First-principles data

Within DFT-PBE, the neutral point defect Sn(i) in monoclinic SnNbS4 [P2/m] (supercell size: 24 atoms, reference: pure elements) (remark: doubtful: it includes the strain energy of another functional's geometry) is found to have an E_f of 0.7 eV.
Within DFT-PBEsol, the (0001) face of hexagonal niobium disilicide (6.6 Å thick film) is found to have a work function Φ of 4.1 eV. In experiments on NbSi2 (P6222), the work function is 4.18 eV (298 K).
Within DFT-r2SCAN, the (010) face of orthorhombic In3P2As [Imm2] (12.6 Å thick film) is found to have an ionisation energy of 5.3 eV.
Within DFT-PBE, Al substituting for Si (site 1 of 3) in 6H-SiC [P63mc] (1 in 24) is found to have a substitutional energy of 1.6 eV.
Within PET-MAD-S 1.6 (machine-learned potential), the (10-10) face of C14 Laves phase Mg2Ba (11.2 Å thick film) is found to have a surface energy per unit area of 0.5 J/m2.
The (010) surface of TiTaNbMo3 [Cmm2] (4.5 Å film) was studied in r2SCAN+rVV10 (remark: doubtful: it includes the strain energy of another functional's geometry), where its surface energy per unit area equals 2.8 J/m2.
Within AM05, trigonal Si3GeO8 [P3] is found to have an electron effective mass of 0.66 m₀.
The (110) face of tetragonal K2ClBr [P4/mmm] (13.1 Å thick film) was studied in DFT-PBE, where its mean nearest-neighbour (NN) spacing equals 3.221 angstrom, its film thickness (nucleus to nucleus) equals 10.10 angstrom and its shortest interatomic distance equals 3.145 angstrom.
MgPtO2 [R-3m] was studied in DFT-PBE, where its lattice parameter along the a axis equals 2.972 angstrom, its unit cell dimension c equals 18.35 angstrom, its mass density equals 8.922 g/cm^3, its mean nearest-neighbour (NN) spacing equals 1.965 angstrom and its shortest interatomic distance equals 1.936 angstrom.
The (100) face of orthorhombic TiGeO4 [Pmn21] (5.8 Å thick film) was studied in HSEsol, where its calculated minimum direct energy gap equals 4.589 eV.
Within SevenNet-l3i5 (machine-learned potential), orthorhombic MoW2Si6 [C222] is found to have a wavenumber of the lowest-lying optical phonon at the Brillouin zone centre (negative if imaginary) of 92.19 cm^-1.
Within DFT-PBEsol, the (100) surface of HfCoNiSi2 [I-4m2] (7.4 Å film) (remark: doubtful: the cells may be in different spin or electronic states, so their differences needn't come from the stated change) is found to have a density of states within about 0.2 eV of the Fermi energy of 0.764 states/eV per atom.
The (100) face of orthorhombic PdPtGeSi [Pmn21] (3.6 Å thick film) was studied in DFT-PBEsol, where its density of states within about 0.2 eV of the Fermi energy equals 0.582 states/eV per atom.
The (101) surface of ThCr2Si2-type LaCo2P2 [I4/mmm] (3.5 Å film) was studied in DFT-PBEsol, where its work function Φ equals 4.5 eV.
Within CHGNet 0.3.0 (machine-learned potential), rhombohedral TiZrNiCoO6 [R3] is found to have a stiffness matrix element C44 of 35.31 GPa, a highest zone-center phonon frequency of the computed cell of 572.4 cm^-1, an E_mix (ref. CoNiTi2O6 and CoNiZr2O6, both R3) of 2.564 meV atom⁻¹, a νH of 0.349, a polycrystalline longitudinal elastic wave velocity vl of 5.675 km s⁻¹ and a transverse acoustic velocity vT in polycrystalline form of 2.733 km s⁻¹.
Within MACE-MPA-0+D3(BJ) (machine-learned potential), triclinic AlGa5Sb2As4 [P1] is found to have a volume of 25 Å3/atom.
The point defect Cd(Ga) (site 3 of 6) in a sheet of Ga6SeS5 (substitution level 1/18) was studied in HSEsol (remark: doubtful), where its ionisation energy equals 6.6 eV.
The (110) face of tetragonal WGeSi [I4mm] (13.9 Å thick film) was studied in MACE-MPA-0 (machine-learned potential), where its surface energy per unit area equals 1.5 J/m2.
The (11-20) face of rhombohedral GaIn4P5 [R3m] (8.2 Å thick film) was studied in r2SCAN+D3(BJ)-ATM, where its electron affinity (EA) equals 3.9 eV.
Within SCAN, orthorhombic scandium oxide (Sc2O3) [Pbcn] (remark: doubtful) is found to have a direction-averaged hole mass mh (harmonic mean) of 1.386 m₀.
orthorhombic cadmium selenite (CdSeO3) [Pnma] was studied in DFT-PBEsol, where its lattice parameter along the a axis equals 6.285 angstrom, its cell parameter along the b axis equals 8.082 angstrom, its unit cell dimension c equals 5.320 angstrom, its mass density equals 5.884 g/cm^3, its mean nearest-neighbour (NN) spacing equals 1.838 angstrom and its mean nearest-neighbour (NN) distance of cadmium for a coordination number of 6 equals 2.328 angstrom. In the lab, it shows a = 6.277, b = 8.085, c = 5.294 Å (298 K, diffraction, on the paper's own axes).
Within DFT-PBE, a neutral O vacancy (next to 2 Al and 2 Co) in Co2AlO4 [Imma] (28-atom cell) is found to have an average outward displacement of the defect's nearest neighbors of -0.006 angstrom and a maximum atomic displacement in the host lattice of 0.165 angstrom.
The (110) face of C11b CuHf2 (11.0 Å thick film) was studied in DFT-PBEsol, where its density of states within about 0.2 eV of the Fermi energy equals 0.910 states/eV per atom.
Ag substituting for Hg in HgZn2SeTe2 [Cm] (under +4.5% of biaxial strain in the (10-10) plane (on the ordered crystal's own axes), 1 in 4) was studied in DFT-PBEsol, where its substitutional energy equals 0.7 eV.
The (11-20) face of alpha-lithium nitride (12.6 Å thick film) was studied in r2SCAN+D3(BJ), where its electron affinity (EA) equals 2.7 eV.
The point defect Cl(S) (site 2 of 4) in trigonal PtZrS4 [P3m1] (with 25% chlorine) was studied in DFT (LDA), where its calculated maximum bandgap in the neighbourhood of the Fermi energy equals 0.374 eV and its calculated electronic gap between occupied and empty levels equals 0.000 eV.
The (010) face of orthorhombic SnSiO4 [P21212] (4.9 Å thick film) was studied in WC (remark: doubtful: it includes the strain energy of another functional's geometry), where its surface energy per unit area equals 1.2 J/m2.
Within r2SCAN+D3(BJ), a sheet of Bi5SbTe9 [Cm] (2 layers) is found to have a cleaving energy of 0.3 J/m2.
orthorhombic Ni4CoY [Cmmm] was studied in DFT-PBEsol, where its mass density equals 8.103 g/cm^3, its mean nearest-neighbour (NN) spacing equals 2.446 angstrom, its lattice parameter along the a axis equals 4.869 angstrom, its cell parameter along the b axis equals 8.249 angstrom, its unit cell dimension c equals 3.904 angstrom and its mean nearest-neighbour (NN) distance of nickel for a coordination number of 6 equals 2.401 angstrom.
The (100) face of orthorhombic NbTiO4 [Cmmm] (6.6 Å thick film) was studied in DFT-PBEsol, where its work function Φ equals 4.7 eV.
Within rev-vdW-DF2, a neutral Te-on-W antisite (next to 6 Se) in W2Se3Te [P-3m1] (36-atom cell, from the pure elements) is found to have an E_f of 4.5 eV.
Within AM05, a (010) thin film of cadmium stannate (Cd2SnO4) (thickness ≈ 10 Å, Ge substituted for the outermost Cd) is found to have an ionisation energy of 5.9 eV.